- Fe5Co4Ni (space group R-3m): EAM (force field) elastic constant C44 55.74 GPa, Poisson's ratio (Hill average) 0.340, longitudinal speed of sound in a polycrystal 5.575 km/s, transverse speed of sound in a polycrystal 2.746 km/s, elastic Debye temperature 407.9 K
- RuNiSi2 (space group No. 123), P = 3 GPa: DFT-PBEsol volume 11.5 Å³ per atom
- VWS2Se2, 2D sheet, uniaxial strain εyy = +4%, y in-plane and ⊥ shortest lattice vector: DFT-PBEsol lattice constant a 3.187 Å, lattice constant b 5.806 Å, mean distance to the nearest neighbour 2.403 Å, height between the outermost atoms 3.103 Å, shortest distance from W to its first shell of neighbours 2.389 Å, longest distance from W to its first shell of neighbours 2.544 Å
- paraelectric hexagonal YMnO3 (space group P63/mmc), +2% biaxial strain in the (10-10) plane: DFT (LDA) (remark: doubtful: the cells may differ in a second way, such as a distortion that only some of them made, so their differences needn't come from the stated change) calculated band gap 0.54 eV [measured: unstrained YMnO3 (hexagonal, P63cm): optical gap 1.28 eV (single crystal, 298 K, absorption edge)]
- SnO2 (space group P3121): HSE06@PBE calculated band gap 3.25 eV [measured: SnO2 (phase not stated): band gap 3.6 eV (macroscopic bulk)]
- VW4Si10 (space group No. 139), P = 6 GPa: TPSS density of states within about 0.4 eV of the Fermi level 0.202 states/eV per atom
- B2 NbRu: PBE+SOC volume 16.1 Å³ per atom [measured: volume 16.14 Å³/atom (diffraction)]
- HgGeSb2 (space group No. 160), uniaxial [0001] strain of +1.6%: MACE-MPA-0 (machine-learned potential) volume 33.6 Å³ per atom
- NbMo2ReS8 (space group No. 44), +1.5% biaxial strain parallel to (010), zero out-of-plane strain: GFN1-xTB (tight binding) calculated smallest direct gap 0.915 eV
- RbNaH2O2 (space group No. 6), uniaxial [001] strain of -3%: SevenNet-0 (machine-learned potential) volume 16.9 Å³ per atom
- CuNi3Ag2Sn2 (space group Pmm2): DFT-PBE density 9.416 g/cm³, mean distance to the nearest neighbour 2.643 Å, lattice constant a 4.149 Å, lattice constant b 4.207 Å, lattice constant c 6.999 Å, mean distance from the Cu site to its 12 nearest neighbours 2.759 Å
- RhPtCuAl (space group F-43m), at 3 GPa: WC density of states within about 0.2 eV of the Fermi level 0.690 states/eV per atom, mean Fermi velocity 3.996 10⁵ m/s